PBE gives Hg substituting for In in delafossite CuInO2 [R-3m] (1 in 7) (remark: doubtful: it includes the strain energy of another functional's geometry) a substitution energy of 3.54 eV.
PBE+D3(BJ) gives a nanosheet of 2H-tantalum disulphide (5-layer slab) a cleavage energy of 0.55 J/m2.
PET-OMat-S (machine-learned potential) gives PbCs2GeI2Br4 [I4/mmm, No. 139] a volume of 42.0 Å³/atom.
SCAN gives ZrHfNi2Co2Si4 [C222, No. 21] a net magnetic moment of 0.24 μB/atom.
r²SCAN gives Zr2CN [C2/m, No. 12] (remark: doubtful: it includes the strain energy of another functional's geometry) a formation energy of -1.39 eV/atom.
PBE gives the (100) facet of GeSi3 [P2/m, No. 10] (12.8 Å thick hydrogen-passivated film) a distance between the film's outermost nuclei other than H of 10.37 Å and a shortest distance between two atoms other than H of 2.360 Å.
PW91 gives the (110) surface of zinc-blende CdS [F-43m] (8.3 Å film) (remark: doubtful: it includes the strain energy of another functional's geometry) a surface energy of 0.35 J/m2.
EAM (force field) gives the (001) facet of Cu4Ni [C2/m, No. 12] (16.3 Å thick film) a surface energy of 2.28 J/m2.
r²SCAN predicts that a germanium substitutional on silicon (6-fold site) in ReNbSi [P31m, No. 157] (site fraction 1/9) has a substitution energy of 1.10 eV.
PBE gives a nanosheet of MoSTe a lattice constant a of 3.365 Å, a mean distance to the nearest neighbour of 2.532 Å, a height between the outermost atoms of 3.377 Å and a mean distance from Mo to its 6 nearest neighbours of 2.579 Å.
PBE gives a film with its surfaces parallel to the (001) planes of manganese monophosphide (roughly 9 Å in thickness, outermost P sites occupied by Te) a density of states within about 0.2 eV of the Fermi level of 0.624 states/eV per atom, a spin polarisation near the Fermi level of -45.69 % and a largest spin moment on one atom of 2.454 μB.
GFN1-xTB (tight binding) gives Mo3NaS3 [P63/m, No. 176] (remark: doubtful: it relaxed to a cell whose proportions differ from the given one's by over 8%) a calculated gap between filled and empty levels of 0.000 eV.
PBE predicts that the (11-20) surface of Cs2NaBr3 [P-3m1] (9.5 Å film) has an electron affinity of 1.62 eV.
PET-OMAD-S (machine-learned potential) gives a nanosheet of Y4C4I3Br an energy of mixing from YCBr and YCI as such sheets of 1.039 meV/atom.
PBE+D3(BJ) gives a nanosheet of Ga4TeSe3 [P2/m, No. 10] (2-layer slab) an ionization energy of 5.42 eV.
PET-OMat-S (machine-learned potential) gives the (110) facet of NiCo2Ge [Fm-3m, No. 225] (7.9 Å thick film) a surface energy of 1.67 J/m2.
PBE gives a sulfur substitutional on chlorine in matlockite-type BaFCl [P4/nmm, No. 129] (site fraction 1/8) a net spin moment of the cell of 1 μB.
PBE+D3(BJ) predicts that a neutral sulfur vacancy (next to 3 Ta) in NbTaS4 [P63/mmc, No. 194] (supercell of 36 atoms) has a mean outward shift of the defect site's first shell of neighbours of 0.215 Å and a largest shift of a host atom of 0.510 Å.
r²SCAN+D3(BJ) predicts that a selenium substitutional on nitrogen (site 1 of 2) in beta-trisilicon tetranitride (site fraction 1/16) (remark: doubtful) has a calculated widest gap near the Fermi level of 1.909 eV. Experimentally, undoped Si3N4 (amorphous) has a band gap of 5.0 eV (stoichiometric).
BLYP predicts that the (010) surface of NiSi [Pmmn] (11.4 Å film) has a work function of 4.25 eV. In the lab, NiSi (Pnma) shows a work function of 4.84 eV (approximate value).
PBE+D3(BJ) gives a lead substitutional on lithium in anhydrous lithium hydroxide [P4/nmm, No. 129] (-1% (001) epitaxial strain, dopant fraction 1/8) a calculated gap between filled and empty levels of 0.000 eV.
MACE-MPA-0+D3(BJ) (machine-learned potential) gives a nanosheet of SnZrS4 [P2/m, No. 10] (2-layer slab) a cleavage energy of 0.44 J/m2.
r²SCAN gives the neutral nickel self-interstitial in millerite (nickel sulphide) (30-atom cell, Ni-rich growth conditions) (remark: doubtful: it includes the strain energy of another functional's geometry) a formation energy of 1.13 eV.
LDA gives a sheet of ZrSSe [P3m1] (2 layers) (remark: doubtful) an ionization energy of 5.90 eV.
PET-OMAD-S+D3(BJ) (machine-learned potential) predicts that GaInS2 [R3m, No. 160] has a volume of 22.2 Å³/atom.
EAM (force field) predicts that Cu2NiCo5 [P2/m, No. 10] has a bulk modulus of 159 GPa.
PBEsol gives the (11-20) facet of AlGaAu [R-3m, No. 166] (8.5 Å thick film) a work function of 4.63 eV.
PW91 predicts that beta-molybdenum digermanide [I4/mmm, No. 139] has a density of states within about 0.4 eV of the Fermi level of 0.270 states/eV per atom.
PBE gives Cs3OCl [Pnma, No. 62] a volume of 36.8 Å³/atom. When Cs3OCl (Pnma) is measured, the volume is 34.30 Å³/atom (diffraction).
r²SCAN gives the (010) facet of Ti2N2O [Cc, No. 9] (5.1 Å thick film) a surface energy of 1.48 J/m2.
r²SCAN predicts that a neutral oxygen vacancy in rutile-type silicon(IV) oxide (supercell of 24 atoms) has a mean outward shift of the defect site's first shell of neighbours of -0.045 Å and a largest shift of a host atom of 0.080 Å.
PET-OMat-S (machine-learned potential) gives the (111) facet of B32 ZnLi (10.5 Å thick film) a surface energy of 1.22 J/m2.